Computed values

Sr3La3AgCo7O21 [R3] by r2SCAN → largest local moment 2.50 μ_B, spontaneous magnetization 0.51 T, magnitude of the spin polarisation of the Fermi-level density of states 15 %, energy gain of the FM state over the most stable alternative spin configuration 25 meV per magnetic atom
Mg2Co6C [Fm-3m] by r2SCAN → modulus of elasticity in shear 39 GPa, Young's modulus (Y) 106 GPa
CrRuO4 [Cmmm] by r²SCANh → total magnetic moment per atom 0.00 μ_B/atom
Li14Cu2Os7Ta9O48 [R3] by r²SCAN+U → largest local moment 1.29 μ_B, spontaneous magnetization 0.00 T, energy gain of the FM state over the most stable alternative spin configuration -73 meV per magnetic atom
ZrTc [Pm-3m], (211) surface by r2SCAN → E_vac − EF 3.72 eV
Li4Mn8Fe3GaO16 [P-4m2] by r²SCAN+U → largest local moment 3.98 μ_B, spontaneous magnetization 0.75 T, energy gain of the FM state over the most stable alternative spin configuration -197 meV per magnetic atom
CoSnF7 [P-1] by r²SCAN+U+rVV10 → theoretical minimum direct band gap 2.06 eV
Ti3CrC [P4/nmm] by r2SCAN → E_form -0.37 eV per atom
Al(NO3)2F [R-3] by r²SCAN+rVV10 → total magnetic moment per atom 0.00 μ_B/atom
Sc2O3 [Pmma] by r2SCAN → crystallographic density Dx 3.81 g/cm3, cohesive energy (E_coh) 7.05 eV per atom; vs experiment: Sc2O3 (Ia-3): cohesive energy 7.07 eV per atom (heats of formation); Sc2O3 (cubic, Ia-3): density 3.864 g/cm³ (298 K)
FeNi2 [Immm] by r2SCAN → E_form -0.09 eV per atom
BaReO3 [C2/m] by HSE06 → E_form -2.17 eV per atom
Y5Co22Al3 [Cmmm] by r2SCAN → bulk elastic modulus 137 GPa
Ni2NbO5 [P1] by r²SCAN+U → volume 10.3 Å^3/atom
Ca2GaPN4 [I-4] by r2SCAN → volume 12.4 Å^3/atom
Ag2SnTe3 [C2/m] by r²SCAN+rVV10 → total magnetic moment per atom 0.00 μ_B/atom
TiO2-II by r2SCAN → total magnetic moment per atom 0.00 μ_B/atom
FeGaGe [Fddd] by r2SCAN → volume 14.6 Å^3/atom
W3Ru3Cd [P-3m1] by r2SCAN → volume 15.4 Å^3/atom
MgVO2 [I41/amd] by r²SCAN+U → largest local moment 2.19 μ_B, spontaneous magnetization 0.00 T, energy gain of the FM state over the most stable alternative spin configuration -228 meV per magnetic atom
LiAt [P6_3/mmc] by the relaxation of a second structure type (r²SCAN+rVV10) → DFT bandgap shift ΔEg on going to the rocksalt phase 0.01 eV, volume difference of the rock-salt polymorph relative to the original structure 0.50 %
V3Cr5Ag2 [P4/mmm] by r2SCAN → total magnetic moment per atom 0.32 μ_B/atom
Co2PdPtGe2 [P21/m] by r2SCAN → volume 13.4 Å^3/atom
LaYH4 [P4/nmm] by r2SCAN → theoretical E_gap 0.00 eV
Sr3TaO5 [Cm] by r2SCAN → volume 15.8 Å^3/atom
Cu5Se3 [P42212] by r²SCAN+rVV10 → E_form -0.14 eV per atom
LuIrO4 [Cmmm], non-spin-polarized by r2SCAN → E_form -2.02 eV per atom
Sr5GeAs2 [Cmc2_1], non-spin-polarized by r2SCAN → volume 32.8 Å^3/atom
FeAl [P4/mmm] by r2SCAN → bulk elastic modulus 110 GPa; vs experiment: FeAl (Pm-3m): bulk modulus 152 GPa
CoPdZrO6 [P2_1] by r²SCAN+U → E_form -1.71 eV per atom
Co6AgAl [R-3m] by r2SCAN → volume 12.1 Å^3/atom
ScRuSn2 [P4_2/mnm] by r2SCAN → volume 22.0 Å^3/atom